{"compound": "Co2NiCuAl2In2", "space_group": "Pm", "system": "2 + 2 superlattice", "method": "GGA-PBEsol", "mean nearest-neighbour (NN) distance of aluminum for a coordination number of 8 [Å]": 2.521, "mean nearest-neighbour (NN) distance of indium for a coordination number of 8 [Å]": 2.687}
{"compound": "HfFeIr2Co2AlGa", "space_group": "P-4m2", "system": "1 + 1 superlattice", "method": "GGA-PBEsol", "electronic density of states near the Fermi level (within about 0.4 eV) [states/eV per atom]": 0.675, "spin polarisation of the electronic states near the Fermi level [%]": -36.35, "largest on-site spin moment [Bohr magnetons]": 2.977}
{"compound": "VCuAl", "space_group": "P4/nmm, No. 129", "method": "PBEsol+DMFT", "largest paramagnetic-state d-shell local moment at long times [Bohr magnetons]": 0.222, "maximum equal-time d-shell moment [Bohr magnetons]": 1.893, "quasi-particle mass in units of the bare band mass": 1.234}
{"compound": "Li2AuSb", "space_group": "F-43m, No. 216", "method": "r²SCAN", "volume per atom [Å3/atom]": 17.5, "experiment": "volume = 16.71 Å³/atom (diffraction)"}
{"compound": "FeCoPd3", "space_group": "R3m", "method": "TM", "magnetic moment per atom [μB/atom]": 1.17}
{"compound": "Ba2CaMgCd2Sb2As2", "space_group": "Cm", "method": "HSE06", "computed bandgap energy [eV]": 0.83}
{"compound": "NiPdAl", "space_group": "P4/mbm", "system": "1 + 1 superlattice", "method": "PBEsol+DMFT", "computed bandgap energy [eV]": 0.00}
{"compound": "Sc2CuAl3", "space_group": "P3m1", "method": "OFR2", "computed bandgap energy [eV]": 0.00}
{"compound": "Tm2PdPtSb2", "space_group": "P-4m2, No. 115", "system": "superlattice period 1 + 1", "method": "GGA-PBEsol", "density [g/cc]": 10.59, "average distance from each atom to its closest neighbor [Å]": 2.820, "cell length a [Å]": 4.607, "unit-cell edge length c [Å]": 6.519, "mean nearest-neighbour (NN) distance of platinum for a coordination number of 8 [Å]": 2.822, "mean nearest-neighbour (NN) distance of palladium for a coordination number of 8 [Å]": 2.822}
{"compound": "CaRu2SiGe", "space_group": "I4mm, No. 107", "method": "SevenNet-l3i5 (machine-learned potential)", "elastic tensor component C44 [GPa]": 34.20, "highest Γ-point phonon frequency of the simulation cell [cm^-1]": 373.1, "Poisson's ratio (Voigt–Reuss–Hill average)": 0.329, "vL (polycrystal) [km s⁻¹]": 5.262, "polycrystalline transverse sound velocity [km s⁻¹]": 2.659, "Debye temperature ΘD from the average sound velocity [K]": 339.5}
{"compound": "Ca2Ni3CuGe2", "space_group": "P3m1, No. 156", "method": "r²SCAN", "density [g/cc]": 5.460, "average distance from each atom to its closest neighbor [Å]": 2.484, "cell length a [Å]": 4.072, "unit-cell edge length c [Å]": 9.851, "mean nearest-neighbour (NN) distance of germanium for a coordination number of 6 [Å]": 2.388}
{"compound": "Sc2BiSb", "space_group": "P3m1, No. 156", "system": "superlattice period 4 + 4", "method": "MACE-MPA-0 (machine-learned potential)", "ΔHf [eV per atom]": -0.81}
{"compound": "Fe2KSe2", "space_group": "I4/mmm, No. 139", "method": "PBEsol+DMFT", "largest paramagnetic-state d-shell local moment at long times [Bohr magnetons]": 2.624, "maximum equal-time d-shell moment [Bohr magnetons]": 2.821}
{"compound": "In2AlPBi2", "space_group": "I-4m2, No. 119", "method": "r²SCAN", "ΔHf [eV per atom]": -0.10}
{"compound": "CdZn2SeTe2", "space_group": "C222, No. 21", "method": "optB88-vdW", "remark": "doubtful: it includes the strain energy of another functional's geometry", "ΔHf [eV per atom]": -0.37}
{"compound": "B2 PtAl", "space_group": "Pm-3m", "method": "RPA@r2SCAN", "ΔHf [eV per atom]": -0.96, "experiment": "PtAl (P213): formation enthalpy = -47.95 kcal/mol (298 K)"}